tetragonal AgZr6Al in P4/mmm
functional: hybrid DFT (HSE06)
mean atomic volume: 21.1 Å^3/atom

trigonal YAsO2S in P3m1
functional: HSE06+BSE
real part of the complex refractive index at 589 nm with excitonic effects: 2.979

CsCu3SSe in P3m1
functional: HSE03
calculated direct gap Eg,dir: 2.864 eV
harmonic average of the effective mass of holes over crystal directions: 0.785 m_0

triclinic Sr2Al3Ga5S14 in P1
functional: hybrid DFT (HSE06)
calculated VBM–CBM gap: 3.11 eV

rhombohedral HgZnSe2 in R3m
functional: DFT (PBEsol)
mean atomic volume: 25.5 Å^3/atom

CaIrO3-type magnesium metasilicate
functional: rev-vdW-DF2
min. optical phonon freq. at Γ (imag. as negative): 207.7 cm⁻¹
directionally averaged lattice thermal conductivity κL at 300 K: 15.66 W/m-K
isotopically pure lattice thermal conductivity κ_pure at 300 K, averaged over x, y and z: 15.92 W/m-K
lab value: MgSiO3 (enstatite, Pbca): thermal conductivity = 4.34 W/(m K) (293 K)

tetragonal Pd2AuCu in P4/mmm
functional: MACE-MPA-0 (machine-learned potential)
formation energy per atom: -0.10 eV/atom

cubic strontium indium oxide (SrIn2O4) in Fd-3m
functional: hybrid DFT (HSE06)
calculated direct gap Eg,dir: 3.312 eV
lab value: SrIn2O4 (orthorhombic, Pnma): band gap = 3.67 eV (powder, diffuse reflectance)

KSrHgBi in F-43m
functional: DFT (r2SCAN)
density: 6.469 g/cm3
mean nearest-neighbour distance: 3.549 Å
length of lattice vector a: 8.196 Å
mean distance between the bismuth site and the 8 closest atoms: 3.549 Å

orthorhombic GaAlB2P4 in Amm2, -3% biaxial strain in the (001) plane, other dimensions held
functional: DFT (r2SCAN)
min. optical phonon freq. at Γ (imag. as negative): 105.2 cm⁻¹

V2TiO5 in Cmcm
functional: PET-OMat-S (machine-learned potential)
mean atomic volume: 11.9 Å^3/atom

hexagonal CuZnAs in P6_3mc, +2.4% biaxial strain in the (11-20) plane
functional: DFT (PBEsol)
mean density of states in a window of roughly ±0.2 eV centred on EF: 0.118 states/eV per atom
strain energy per atom: 6.110 meV per atom
⟨σ∥⟩ (tension positive): 2.318 GPa

BaMgAg2Al in I-4m2
functional: N12
mean atomic volume: 24.3 Å^3/atom

A15 Mo3Sn
functional: vdW-DF-cx
mean atomic volume: 16.3 Å^3/atom

Ag2SiSe2Te in Cmc21
functional: DFT (r2SCAN)
density: 5.481 g/cm3
mean nearest-neighbour distance: 2.429 Å
length of lattice vector a: 12.31 Å
unit-cell parameter b: 7.443 Å
lattice constant c: 7.003 Å
mean distance between the silicon site and the 4 closest atoms: 2.419 Å

tetragonal aluminium monoxycarbide (Al2CO) in P-4m2
functional: r²SCAN+rVV10
electron effective mass: 0.28 m_0

trigonal SiSbH in P3m1
functional: rev-vdW-DF2
harmonic average of the effective mass of holes over crystal directions: 0.220 m_0
Hill-averaged shear modulus GH: 15.53 GPa
aggregate Young's modulus Y (VRH): 37.29 GPa
elastic stiffness constant C11: 85.34 GPa
elastic stiffness constant C12: 19.66 GPa

orthorhombic ZrTiNb2N4 in Pmm2
functional: MACE-MPA-0 (machine-learned potential)
mean atomic volume: 10.8 Å^3/atom

Cs2AuBi in Cmcm
functional: DFT (r2SCAN)
formation energy per atom: -0.55 eV/atom

orthorhombic CaB2S4 in Cccm
functional: DFT (PBEsol)
calculated VBM–CBM gap: 2.07 eV

Sc2Al2BiSb in I4mm
functional: r²SCAN+rVV10
formation energy per atom: -0.50 eV/atom

monoclinic Ga2AlAsS3 in Cm
functional: DFT-LDA
mean atomic volume: 21.4 Å^3/atom

monoclinic yttrium orthoniobate (YNbO4) in P2/c, +2.4% uniaxial strain along [100], other dimensions held
functional: hybrid DFT (HSE06)
min. optical phonon freq. at Γ (imag. as negative): 131.3 cm⁻¹

cubic NbPtGa in F-43m, -1% uniaxial strain along [001]
functional: DFT (PBEsol)
calculated VBM–CBM gap: 0.43 eV

hexagonal SrCu2 in P6/mmm
functional: DFT (r2SCAN)
product of resistivity and electron mean free path in the ab plane: 12.65 10⁻¹⁶ Ω m²
ρ0 × λ (∥ c): 19.51 10⁻¹⁶ Ω m²

trigonal Ge3C in P3m1
functional: GFN1-xTB (tight binding)
remark: without LO-TO splitting
ω_max(Γ): 673 cm⁻¹

hexagonal PtZn3 in P6_3/mmc
functional: PET-MAD-S 1.6 (machine-learned potential)
elastic stiffness constant C44: 45.27 GPa
isotropic Poisson ratio (VRH): 0.314
isotropic aggregate VP: 4.038 km s⁻¹
transverse wave speed cT in a polycrystalline solid: 2.102 km s⁻¹
Debye temperature from elastic constants: 290.4 K

AgNi2InSb in P3m1
functional: MS-PBEl
formation energy per atom: -0.14 eV/atom

Hf2NbN2 in R3m
functional: DFT (r2SCAN)
ρ0 × λ (∥ c): 23.57 10⁻¹⁶ Ω m²

rhombohedral SrAu3 in R-3m
functional: DFT-LDA
calculated VBM–CBM gap: 0.00 eV

rhombohedral KLi6AsO6 in R-3m
functional: PET-OMAD-S (machine-learned potential)
elastic stiffness constant C44: 62.09 GPa
isotropic Poisson ratio (VRH): 0.255
isotropic aggregate VP: 7.177 km s⁻¹
transverse wave speed cT in a polycrystalline solid: 4.116 km s⁻¹
Debye temperature from elastic constants: 646.8 K

MnP-type NiSi in Pnma
functional: DFT (r2SCAN)
longest center-to-vertex distance in the Si coordination polyhedron: 2.648 Å